{"formula": "trigonal Bi2SbTe3", "sg": "P-3m1, trigonal", "xc": "r²SCAN", "remark": "doubtful", "DOS near E_F (about ±0.2 eV) [states/eV per atom]": 0.604}
{"formula": "trigonal Ag2CuIn", "sg": "P3m1, trigonal", "xc": "GGA-PBEsol", "remark": "doubtful: the k-mesh, or the interpolation on it, may be too coarse", "DOS near E_F (about ±0.2 eV) [states/eV per atom]": 0.305}
{"formula": "orthorhombic Si3C2Ge", "sg": "Imm2, orthorhombic", "case": "ε_[100] = -1.6%, uniaxial", "xc": "LAK", "DOS near E_F (about ±0.2 eV) [states/eV per atom]": 0.124}
{"formula": "monoclinic VSnS4", "sg": "P2/m, monoclinic", "case": "under biaxial strain of -1.5% in the (100) plane", "xc": "LDA", "DOS near E_F (about ±0.2 eV) [states/eV per atom]": 0.462, "spin polarization near the Fermi level [%]": 47.78, "largest local spin magnetic moment μ_spin [μB]": 0.803}
{"formula": "h-TiAl2", "case": "[010]–[100] shear strain: +1.8%", "xc": "GGA-PBE", "DOS near E_F (about ±0.2 eV) [states/eV per atom]": 0.440, "total energy per atom referenced to zero strain [meV/atom]": 1.296, "σ_shear [GPa]": 1.456}
{"formula": "Au2Cu2In3Sn", "sg": "Pmm2", "case": "+2% biaxial strain in the (010) plane, other dimensions held", "xc": "r²SCAN", "remark": "doubtful", "DOS near E_F (about ±0.2 eV) [states/eV per atom]": 0.310, "total energy per atom referenced to zero strain [meV/atom]": 7.382}
{"formula": "Ta3Ge2Si4", "sg": "C2", "case": "-1% uniaxial strain along [100]", "xc": "GGA-PBE", "DOS near E_F (about ±0.2 eV) [states/eV per atom]": 0.384, "total energy per atom referenced to zero strain [meV/atom]": 1.527, "tension-positive uniaxial stress [GPa]": -3.191}
{"formula": "cubic potassium (K)", "sg": "Im-3m, cubic", "xc": "GGA-PBEsol", "DOS near E_F (about ±0.2 eV) [states/eV per atom]": 0.719, "mean Fermi velocity ⟨v_F⟩ [10⁵ m/s]": 8.470, "E_Hill [GPa]": 3.83, "C44 [GPa]": 3.03, "experiment": "Young's modulus = 3.6 GPa (bcc), C44 = 1.88 GPa (cubic, single crystal, 295 K)"}
{"formula": "monoclinic AsB3", "sg": "Cm, monoclinic", "xc": "optB88-vdW", "DOS near E_F (about ±0.2 eV) [states/eV per atom]": 0.281, "mean Fermi velocity ⟨v_F⟩ [10⁵ m/s]": 5.288}
{"formula": "L10 FeNi", "sg": "P4/mmm, tetragonal", "case": "under biaxial strain of -1% in the (001) plane", "xc": "AM05", "DOS near E_F (about ±0.2 eV) [states/eV per atom]": 0.655, "mean Fermi velocity ⟨v_F⟩ [10⁵ m/s]": 4.503, "spin polarization near the Fermi level [%]": -24.06, "largest local spin magnetic moment μ_spin [μB]": 2.505, "total energy per atom referenced to zero strain [meV/atom]": 3.348, "average in-plane stress (tensile positive) [GPa]": -4.281, "experiment": "unstrained FeNi (alloy, Fm-3m): ordered moment = 2.6 μB (for Fe, neutron diffuse scattering)"}
{"formula": "LaPbGe", "sg": "P-6m2", "xc": "WC", "DOS near E_F (about ±0.2 eV) [states/eV per atom]": 0.619, "mean Fermi velocity ⟨v_F⟩ [10⁵ m/s]": 5.252}
{"formula": "Si2Ge2C", "sg": "Cm", "xc": "RPBE", "remark": "doubtful", "DOS near E_F (about ±0.2 eV) [states/eV per atom]": 0.070}
{"formula": "orthorhombic indium antimonide (InSb)", "sg": "Pmmn, orthorhombic", "case": "ε_[100] = -1.5%, uniaxial", "xc": "PBE+D3(BJ)", "DOS near E_F (about ±0.2 eV) [states/eV per atom]": 0.413, "mean Fermi velocity ⟨v_F⟩ [10⁵ m/s]": 10.38}
{"formula": "rhombohedral PbSi4C4Sn", "sg": "R3m, rhombohedral", "xc": "rev-vdW-DF2", "remark": "doubtful", "DOS near E_F (about ±0.2 eV) [states/eV per atom]": 0.152}
{"formula": "hexagonal WReS2Se2", "sg": "P-6m2, hexagonal", "case": "+1.6% (11-20) biaxial strain, out-of-plane dimension fixed", "xc": "PBE+D3(BJ)", "DOS near E_F (about ±0.2 eV) [states/eV per atom]": 0.402, "total energy per atom referenced to zero strain [meV/atom]": 3.821, "average in-plane stress (tensile positive) [GPa]": 2.196}
{"formula": "monoclinic ZrTi3Si3Ge", "sg": "Pm, monoclinic", "case": "under biaxial strain of +1.2% in the (001) plane", "xc": "r²SCAN", "DOS near E_F (about ±0.2 eV) [states/eV per atom]": 0.276, "total energy per atom referenced to zero strain [meV/atom]": 3.677, "average in-plane stress (tensile positive) [GPa]": 3.217}
{"formula": "bcc indium", "xc": "GGA-PBE", "DOS near E_F (about ±0.2 eV) [states/eV per atom]": 0.476, "mean Fermi velocity ⟨v_F⟩ [10⁵ m/s]": 14.45, "C11 [GPa]": 33.80, "C12 [GPa]": 34.76, "C44 [GPa]": 9.80, "modulus of rigidity (Hill average) [GPa]": 2.73, "experiment": "In (tetragonal, I4/mmm): shear modulus = 3.8 GPa"}
{"formula": "rhombohedral AuCu3", "sg": "R-3m, rhombohedral", "xc": "GGA-PBE", "DOS near E_F (about ±0.2 eV) [states/eV per atom]": 0.299, "mean Fermi velocity ⟨v_F⟩ [10⁵ m/s]": 10.68}
{"formula": "tetragonal CaHfNi2C2", "sg": "P-4m2, tetragonal", "xc": "r²SCAN", "DOS near E_F (about ±0.2 eV) [states/eV per atom]": 0.428}
{"formula": "tetragonal MnAu2", "sg": "I4/mmm, tetragonal", "case": "at a pressure of 15 GPa", "xc": "AM05", "DOS near E_F (about ±0.2 eV) [states/eV per atom]": 0.294, "mean Fermi velocity ⟨v_F⟩ [10⁵ m/s]": 8.253, "spin polarization near the Fermi level [%]": 1.11, "largest local spin magnetic moment μ_spin [μB]": 3.838, "experiment": "MnAu2 (CaC2 type, I4/mmm) at ambient pressure: ordered moment = 3 μB (for Mn)"}
{"formula": "Zr2MoRu3Si3", "sg": "Amm2", "case": "+1% uniaxial strain along [100]", "xc": "GGA-PBE", "DOS near E_F (about ±0.2 eV) [states/eV per atom]": 0.575}
{"formula": "hexagonal ZrNbN2", "sg": "P-6m2, hexagonal", "xc": "r2SCAN+rVV10", "DOS near E_F (about ±0.2 eV) [states/eV per atom]": 0.382, "mean Fermi velocity ⟨v_F⟩ [10⁵ m/s]": 4.223}
{"formula": "tetragonal BaAl4", "sg": "I4/mmm, tetragonal", "case": "at a pressure of 8 GPa", "xc": "WC", "DOS near E_F (about ±0.2 eV) [states/eV per atom]": 0.246}
{"formula": "hexagonal TiWN2", "sg": "P-6m2, hexagonal", "case": "at a pressure of 4 GPa", "xc": "r²SCAN", "remark": "doubtful: the average over energy may be far from the value at the Fermi level itself, and can even change the other way", "DOS near E_F (about ±0.2 eV) [states/eV per atom]": 0.403}